Simulation summary

HSE06+D3(BJ) predicts that CdAl2S4 (space group R-3m) (remark: without LO-TO splitting) has an ω_max(Γ) of 606 cm⁻¹. In the lab, CdAl2S4 (I-4) shows a highest zone-centre phonon of 447 cm⁻¹ (at room temperature, by Raman scattering, on a single crystal).

HSE06 hybrid DFT predicts that CsKLi2Se2 (space group P4mm) (remark: doubtful: it includes the strain energy of another functional's geometry) has a formation energy of -1.3 eV/atom.

WC gives HfTiMnAu (space group P4mm) (on the lattice of HfTiMnNi) an average DOS within approximately ±0.2 eV of the Fermi level of 0.748 states/eV per atom and a mean carrier speed at the Fermi energy of 3.603 10⁵ m/s.

r2SCAN meta-GGA gives F6PdSn (space group R-3) an average DOS within approximately ±0.2 eV of the Fermi level of 0.899 states/eV per atom.